Simulation summary

## Al7O3(PO4)5 (space group P1)
r2SCAN results
remark: without LO-TO splitting
highest zone-center phonon: 1277 cm-1

## BaCdGeS4 (space group Fdd2)
r2SCAN+rVV10 results
remark: without LO-TO splitting
highest zone-center phonon: 417 cm-1

## LiGd3W3SiO16 (space group P-4)
r2SCAN results
remark: without LO-TO splitting
highest zone-center phonon: 943 cm-1

## NaTaO3 (space group R3c)
r2SCAN results
remark: without LO-TO splitting
highest zone-center phonon: 953 cm-1

## ZrTiO4 (space group I41/a)
r2SCAN results
remark: without LO-TO splitting
highest zone-center phonon: 779 cm-1
experiment: ZrTiO4 (zirconium titanate, Zr/Ti disordered, Pbcn): highest zone-centre phonon 790 cm⁻¹ (powder, Raman spectroscopy)

## K2HoF5 (space group Pnma)
r2SCAN0 results
remark: without LO-TO splitting
highest zone-center phonon: 468 cm-1

## FeB2O4 (space group I-4)
r2SCAN+U results
remark: without LO-TO splitting
highest zone-center phonon: 985 cm-1

## Li3Nb5O14 (space group R3)
HSE06 results
remark: without LO-TO splitting
highest zone-center phonon: 951 cm-1

## Li2MgSiTe4 (space group I-4)
r2SCAN results
remark: without LO-TO splitting
highest zone-center phonon: 359 cm-1

## BaZnSiS4 (space group Ama2)
r2SCAN+rVV10 results
remark: without LO-TO splitting
highest zone-center phonon: 546 cm-1

## ilmenite-type ZnSiO3 (space group R-3)
r2SCAN results
remark: without LO-TO splitting
highest zone-center phonon: 794 cm-1

## BaTaNbO6 (space group P3)
r2SCANh results
remark: without LO-TO splitting
highest zone-center phonon: 789 cm-1

## Zr3TiNb4O12N4 (space group Cm)
HSE06 results
remark: without LO-TO splitting
highest zone-center phonon: 918 cm-1

## Ba3Sc2IrO9 (space group P-3m1)
r2SCAN results
remark: without LO-TO splitting
highest zone-center phonon: 782 cm-1

## Sr2BC3O5N3 (space group R3)
HSE06 results
remark: without LO-TO splitting
highest zone-center phonon: 1610 cm-1

## LiGaTi2O6 (space group R3)
r2SCAN results
remark: without LO-TO splitting
highest zone-center phonon: 799 cm-1